gamma-cesium lead triiodide; r2SCAN; volume: 46.6 Å³ per atom; vs experiment: volume = 44.39 Å³/atom (293 K, diffraction)
TaVGe (P4/nmm); PET-OMat-S (machine-learned potential); volume: 15.4 Å³ per atom
Ta4RhGa (I422); r²SCAN+rVV10; volume: 16.8 Å³ per atom
ZrTi3Ni8 (Immm); PET-OMat-S (machine-learned potential); volume: 13.0 Å³ per atom
RuCu4Al2 (I4mm); r2SCAN; volume: 12.9 Å³ per atom
FeCo2Al3 (P4/mmm); EAM (force field); volume: 13.1 Å³ per atom
ordered PbSn2S1.5Se1.5 (P-3m1); PBEsol; volume: 25.6 Å³ per atom
Zr3CrO (Cmcm); LDA; volume: 15.5 Å³ per atom